Calculated properties

CdSnSiGeO₇ (P1) (under uniaxial strain of +2.4% in the [010] direction) was studied in r2SCAN meta-GGA (remark: doubtful), where its harmonic mean of the directional hole effective masses equals 2.575 m_e.
Within rev-vdW-DF2, zirconium platinum sulfide (ZrPtS₄) (P2/m) is found to have a harmonic mean of the directional hole effective masses of 0.513 m_e.
scandium indium aluminum nitride (ScInAlN₃) (P3m1) was studied in DFT (PBE), where its harmonic mean of the directional hole effective masses equals 0.700 m_e.
lanthanum lutetium aluminum oxide (LaLuAl₂O₆) (Imm2) (-1.5% equibiaxial strain in (100), other strain components zero) was studied in DFT (PBE) (remark: doubtful), where its harmonic mean of the directional hole effective masses equals 1.071 m_e.
Within DFT (PBE), potassium yttrium zirconium oxide (KYZr₂O₆) (P4/mmm) (remark: doubtful) is found to have a harmonic mean of the directional hole effective masses of 1.329 m_e.
hafnium titanium oxide (HfTi₃O₈) (C222) was studied in RPBE (remark: doubtful), where its harmonic mean of the directional hole effective masses equals 2.815 m_e.
Within DFT (PBEsol), stishovite (SiO₂) is found to have a harmonic mean of the directional hole effective masses of 1.227 m_e.
Within rVV10, gallium aluminum nitride (Ga₃AlN₄) (R3̄m) (+1.5% biaxial strain parallel to (0001)) is found to have a harmonic mean of the directional hole effective masses of 0.737 m_e.
Tl₃AsS₃ (R3m) (-2% biaxial strain parallel to (112̄0)) was studied in rSCAN, where its harmonic mean of the directional hole effective masses equals 0.542 m_e.
Within DFT (PBEsol), BaSrZrTiO₆ (Pmm2) (-2.4% axial strain along [001] at fixed cross-section) (remark: doubtful: the result may have an error that comes from the set-up or the analysis) is found to have a harmonic mean of the directional hole effective masses of 1.223 m_e.
cubic perovskite CsCaF₃ (Pm3̄m) was studied in DFT (PBEsol) (remark: doubtful), where its harmonic mean of the directional hole effective masses equals 3.631 m_e.
MgBe2H6 (C222) was studied in DFT (PBEsol) (remark: doubtful), where its harmonic mean of the directional hole effective masses equals 1.362 m_e.
scandium indium gallium nitride (Sc₃In₃GaN₇) (R3m) (+1.5% biaxial strain parallel to (0001)) was studied in SCAN, where its harmonic mean of the directional hole effective masses equals 0.492 m_e.
In the lab, unstrained CsPbBr3 (Pnma) shows a hole mass of 0.24 m_e (single crystal, angle-resolved photoelectron spectroscopy). cubic CsPbBr3 (Pm-3m) (+1.6% uniaxial strain along [111], other dimensions held) was studied in GLLB-SC, where its harmonic mean of the directional hole effective masses equals 0.211 m_e.
strontium aluminum hafnium oxide (SrAl₂HfO₆) (R32) was studied in rSCAN (remark: doubtful), where its harmonic mean of the directional hole effective masses equals 1.768 m_e.
In₄HfZrSi₂O₁₄ (Cm) was studied in DFT (PBE) (remark: doubtful), where its harmonic mean of the directional hole effective masses equals 3.295 m_e.
Na₆Cl₅Br (Cmmm) (-1.5% biaxial strain parallel to (010)) was studied in DFT-LDA, where its harmonic mean of the directional hole effective masses equals 1.223 m_e.
Within BLYP+D3(BJ), KLaSiS₄ (P2₁/m) (-1.5% axial strain along [100] at fixed cross-section) (remark: doubtful) is found to have a harmonic mean of the directional hole effective masses of 0.720 m_e.
Within DFT (PBE), Y₃C₂I (P3̄m1) is found to have a harmonic mean of the directional hole effective masses of 0.349 m_e.
tantalum vanadium molybdenum oxide (TaVMoO₈) (Cm) (under uniaxial strain of -2% in the [001] direction) was studied in r²SCAN+rVV10, where its harmonic mean of the directional hole effective masses equals 2.222 m_e.
indium gallium aluminum antimonide (In₂Ga₂Al₃Sb₇) (I4̄m2) was studied in DFT (PBE) (remark: doubtful: the gap is so narrow that the bands may be inverted), where its harmonic mean of the directional hole effective masses equals 0.042 m_e.
scandium aluminum nitride (ScAl₃N₄) (P3m1) was studied in r2SCAN meta-GGA, where its harmonic mean of the directional hole effective masses equals 1.375 m_e.
Na₅Cl₄Br (I4/mmm) was studied in PBE+D3(BJ) (remark: doubtful), where its harmonic mean of the directional hole effective masses equals 1.528 m_e.
Within DFT (PBEsol), Mg₃Zn₅S₇Se (P3m1) is found to have a harmonic mean of the directional hole effective masses of 0.441 m_e.
Within PW91, tantalum oxide (Ta₂O₅) (Pmm2) is found to have a harmonic mean of the directional hole effective masses of 1.871 m_e.
Hf2Zr3O10 (R-3m) was studied in TPSS, where its harmonic mean of the directional hole effective masses equals 0.704 m_e.
Pb₃Sn₂Se₂Te₃ (I4mm) (+3% axial strain along [110] at fixed cross-section) was studied in DFT (PBE), where its harmonic mean of the directional hole effective masses equals 0.186 m_e, its E(ε) − E(0) equals 8.493 meV per atom and its applied uniaxial stress (σ > 0 for tension) equals 2.621 GPa.
indium aluminum gallium oxide (InAl₂GaO₆) (R3) (+3% biaxial strain parallel to (0001)) was studied in r2SCAN meta-GGA (remark: doubtful), where its harmonic mean of the directional hole effective masses equals 2.848 m_e.
Within DFT (PBEsol), calcium beryllium fluoride (Ca₂BeF₆) (Immm) is found to have a harmonic mean of the directional hole effective masses of 4.361 m_e.
indium gallium aluminum antimonide (InGaAlSb₃) (Cm) was studied in r2SCAN meta-GGA, where its harmonic mean of the directional hole effective masses equals 0.101 m_e, its G_VRH equals 29.33 GPa, its VRH Young's modulus equals 73.74 GPa, its VRH Poisson's ratio equals 0.257 and its H_V (empirical estimate) equals 4.429 GPa.
Mg3P2 (P-3m1) was studied in r2SCAN meta-GGA, where its harmonic mean of the directional hole effective masses equals 0.357 m_e.
Within DFT (PBE), barium aluminum zirconium oxide (BaAl₂ZrO₆) (R32) is found to have a harmonic mean of the directional hole effective masses of 1.111 m_e.